[r²SCAN] CaPtO3 (R-3, No. 148): computed lowest direct bandgap = 2.12 eV
[HSE] Tm4Si2O7S3 (I4_1/amd, No. 141) (remark: 4f levels left out): computed lowest direct bandgap = 3.65 eV
[HSE] Ba2MgH2O2 (I4/mmm, No. 139): computed lowest direct bandgap = 4.43 eV, density ρ = 5.19 g/cm3
[HSE] Sn7Nb12O44 (P-1, No. 2): computed lowest direct bandgap = 4.24 eV
[HSE] Ge7S3 (P-3, No. 147): computed lowest direct bandgap = 0.95 eV, computed electronic band gap Eg with SOC included = 0.86 eV, density ρ = 3.97 g/cm3, formation energy with respect to competing phases = 36 meV atom⁻¹
[HSE] Zn2TaN3 (Cmc21): computed lowest direct bandgap = 3.67 eV, computed electronic band gap Eg with SOC included = 3.58 eV, density ρ = 7.71 g/cm3, formation energy with respect to competing phases = -66 meV atom⁻¹ [lab value: Zn2TaN3 (alloy, P63mc): band gap 2.4 eV (film, UV-Vis absorption)]
[HSE] AlSi2Te (P-3m1, No. 164): computed lowest direct bandgap = 1.94 eV, computed electronic band gap Eg with SOC included = 1.34 eV
[HSE] ordered Cd0.2Zn0.8S (P3m1, No. 156): computed lowest direct bandgap = 2.58 eV [lab value: Cd0.2Zn0.8S (alloy, F-43m): band gap 3.25 eV (film, 190 nm, optical absorption)]